{"compound": "Zn₂SSe", "space_group": "Cm", "method": "Stillinger-Weber (force field)", "atomic volume [Å^3/atom]": 21}
{"compound": "BaSrAl₇Ga", "space_group": "Cm", "method": "DFT (PBE)", "atomic volume [Å^3/atom]": 23}
{"compound": "NaTa2O6", "space_group": "Fd-3m", "method": "DFT (PBEsol)", "atomic volume [Å^3/atom]": 16}
{"compound": "Bi2Sb2S3Te3", "space_group": "Cm", "method": "PET-OMAD-S+D3(BJ) (machine-learned potential)", "atomic volume [Å^3/atom]": 27}
{"compound": "TiTaSi4", "space_group": "C2/m", "method": "DFT (PBEsol)", "atomic volume [Å^3/atom]": 14}
{"compound": "pyrite-type palladium diselenide", "experiment": "PdSe2 (Pbca): volume 21.20 Å³/atom (diffraction)", "method": "SevenNet-l3i5 (machine-learned potential)", "atomic volume [Å^3/atom]": 21}
{"compound": "LiFe₆Ge₄", "space_group": "R-3m", "experiment": "volume 13.13 Å³/atom (diffraction)", "method": "MACE-MPA-0 (machine-learned potential)", "atomic volume [Å^3/atom]": 13}
{"compound": "Ti₄C₃N", "space_group": "R-3m", "method": "DFT (PBEsol)", "atomic volume [Å^3/atom]": 10}
{"compound": "In₃GaP₄", "space_group": "Cm", "method": "CHGNet 0.3.0 (machine-learned potential)", "atomic volume [Å^3/atom]": 25}
{"compound": "GeSi₃", "space_group": "R3m", "method": "GFN1-xTB (tight binding)", "atomic volume [Å^3/atom]": 23}
{"compound": "In3AlGaAs5", "space_group": "Cm", "method": "DFT (PBEsol)", "atomic volume [Å^3/atom]": 26}
{"compound": "In₃Ga₃As₅P", "space_group": "Cm", "method": "DFT (PBEsol)", "atomic volume [Å^3/atom]": 25}